Simulation summary

At the r2SCAN+U level, Li2CrCl4 (space group C2/m) shows a number of electrons in occupied 3d states per Cr atom of 4.6, an occupied Cr 3d band center relative to the valence band maximum of -2.01 eV, a number of electrons in occupied 3p states per Cl atom of 5.6 and an occupied Cl 3p band center relative to the valence band maximum of -3.99 eV.
At the HSE06 hybrid DFT level, LiBi4Nb3O14 (space group C2/c, no. 15) shows a theoretical band gap E_g of 3.99 eV. In experiments on it, the band gap is 3.0 eV (UV-visible spectra).
At the r2SCAN meta-GGA level, Zr3FeSi3 (space group C2/m) shows a worst-axis ρ_0λ of 41.6 ×10⁻¹⁶ Ω m².
At the r2SCAN+rVV10 shifted to the HSE06 gap level, C18H17BrOTi (space group P-1, no. 2) shows a long-wavelength refractive index of 1.87, a high-frequency dielectric constant of 3.51, a refractive index at a wavelength of 589 nm of 1.94, a long-wavelength birefringence of 0.203, a Δn(589 nm) of 0.229 and an Abbe's number of 19.
According to r2SCAN+rVV10, Cs3La2YTe6 (space group C2/m) has an effective electron mass at 2° to the ab-plane normal of 0.63 m_e and a conduction-band effective mass normal to that direction of 0.50 m_e.
At the r2SCAN meta-GGA level, HfCu4Be (space group R3m) shows a 400–700 nm absorption cross section per volume of a sphere in water in the small-particle limit of 14 μm²/μm³ and a 700–1350 nm absorption cross section per volume of a sphere in water in the small-particle limit of 2.0 μm²/μm³.
At the r2SCAN+rVV10 level, Gd4Te3Se4 (space group C2/m, no. 12) shows a total magnetic moment per atom of 0.00 Bohr magnetons per atom.
According to r2SCAN meta-GGA, Ti4TaBi (space group P-1, no. 2) has a D(E_F) of 0.67 per eV per atom.
According to r2SCAN meta-GGA, HfTi2Ni3PdAs4 (space group Pm) has a Bader partial charge averaged over Hf sites of 1.73 e, a Bader partial charge averaged over Ti sites of 1.42 e, a Bader partial charge averaged over Ni sites of -0.16 e, a Bader partial charge averaged over Pd sites of -0.48 e and a Bader partial charge averaged over As sites of -0.91 e.
According to r2SCAN meta-GGA, ScHf2Rh4Zn (space group R-3m) has an EFG asymmetry parameter η at the Zn site of 0.00, a magnitude of e²qQ/h at the Zn site of 0.123 MHz and a highest Zn NQR frequency of 0.037 MHz.
At the r2SCAN meta-GGA level, Li8SiO6 (space group P63cm, no. 185) shows a DOS effective mass m_d* of the conduction band of 0.65 m_e, an effective density of states in the conduction band at 300 K of 1.3e+19 cm⁻³, an energy separation to the next conduction band of 0.75 eV, a m_h of 7.9 m_e, a hole DOS mass m_dh of 12 m_e and a hole effective density of states (Nv) at 300 K of 1.1e+21 cm⁻³.
According to r2SCAN meta-GGA, Pt3CuSn (space group C2/c) has a colour parameter L* of 79, an a* (CIELAB colour) of 1, a CIELAB b* of 7 and a colour coordinate C* (CIELAB) of 7.
According to r2SCAN+rVV10, Y2I3 (space group C2/m) has a m_e* of 1.20 m_e.
According to r2SCAN meta-GGA, Cu4BiP10 (space group R3m) has a partial DOS of Cu 3d states at E_F per eV and Cu atom of 0.053, a partial DOS of Bi 6s states at E_F per eV and Bi atom of 0.037, a partial DOS of Bi 6p states at E_F per eV and Bi atom of 1.07 and a partial DOS of P 3p states at E_F per eV and P atom of 0.11.
According to r2SCAN+rVV10, BaAu2Se2 (space group I41/amd, no. 141) has an in-plane (ab) electron effective mass of 0.51 m_e and an electron effective mass along c of 0.25 m_e.
At the r2SCAN meta-GGA level, monoclinic BaIrO3 (space group C2/m, no. 12) shows a mean atoms-in-molecules (AIM) basin volume for Ba of 22.1 Å3, a mean atoms-in-molecules (AIM) basin volume for Ir of 11.8 Å3 and a mean atoms-in-molecules (AIM) basin volume for O of 12.1 Å3.
At the r2SCAN meta-GGA level, LiPa2PuS4 (space group P2/m, no. 10) shows a mean atomic volume of 21.0 Å^3/atom.
According to r2SCAN meta-GGA, BaY(BO3)2 (space group C2/c, no. 15) has a partial DOS of Ba 5d states at E_F per eV and Ba atom of 0.037, a partial DOS of Y 4d states at E_F per eV and Y atom of 0.059, a partial DOS of B 2p states at E_F per eV and B atom of 0.004 and a partial DOS of O 2p states at E_F per eV and O atom of 0.39.
According to r2SCAN meta-GGA, YF3 (space group Pm-3m, no. 221) has a slope of E_g versus pressure of 30.8 meV/GPa, a theoretical band gap volume deformation potential of -2.39 eV and an incompressibility K of 77.6 GPa.
At the r2SCAN meta-GGA level, LaMn3Ge2 (space group P63/mmc, no. 194) shows an elastic tensor component C11 of 118 GPa, an elastic tensor component C12 of 72.9 GPa, an elastic tensor component C13 of 37.5 GPa, an elastic tensor component C33 of 133 GPa and an elastic tensor component C44 of 40.9 GPa.
At the r2SCAN meta-GGA level, Sc3Mn2RhGe3 (space group Amm2) shows a Bader partial charge averaged over Sc sites of 1.55 e, a Bader partial charge averaged over Mn sites of 0.30 e, a Bader partial charge averaged over Rh sites of -1.08 e and a Bader partial charge averaged over Ge sites of -1.39 e.
At the r2SCAN meta-GGA level, La2Pd9Al (space group Cmmm, no. 65) shows an absorptive part of the interband relative permittivity at 3 eV of 12 and an absorptive part of the interband relative permittivity at 5 eV of 7.0.
According to r2SCAN meta-GGA, CaMgF4 (space group Cmc21, no. 36) has a Bader partial charge averaged over Ca sites of 1.72 e, a Bader partial charge averaged over Mg sites of 1.79 e and a Bader partial charge averaged over F sites of -0.88 e.
According to r2SCAN meta-GGA, LuBi(BO3)2 (space group R-3, no. 148) has an elastic tensor component C11 of 268 GPa, an elastic tensor component C12 of 117 GPa, an elastic tensor component C13 of 109 GPa, an elastic tensor component C33 of 154 GPa, an elastic tensor component C44 of 61.7 GPa and an elastic tensor component C14 of 28.0 GPa.